According to DFT-HSE06, Pb2HfTiO6 (space group Imm2) has an atomic volume of 14.1 Å³ per atom.
At the HSE12s level, In2Te5 (diindium pentatelluride) (space group I4/m) shows an atomic volume of 35.9 Å³ per atom. When In2Te5 (C2/c) is measured, the volume is 35.19 Å³/atom (diffraction).
At the DFT-PBEsol level, Ba2AlTaO6 (barium aluminum tantalate) (space group P4/mmm) shows a C33 of 248.1 GPa, a C44 of 124.0 GPa, a Poisson's ratio νH in the Hill approximation of 0.228, an aggregate compressional wave velocity VP of 6.563 km/s, a transverse sound velocity vt of the polycrystalline aggregate of 3.896 km/s and an elastic Debye temperature θD of 550.5 K.
At the DFT-HSE06 level, L21 Co2MnGa (+4.5% uniaxial strain parallel to [111]) shows a net spin moment of 1.89 μB/atom. Experimentally, unstrained Co2MnGa (Fm-3m) has a saturation moment per atom of 1.018 μB (single crystal, 5 K, SQUID magnetometry).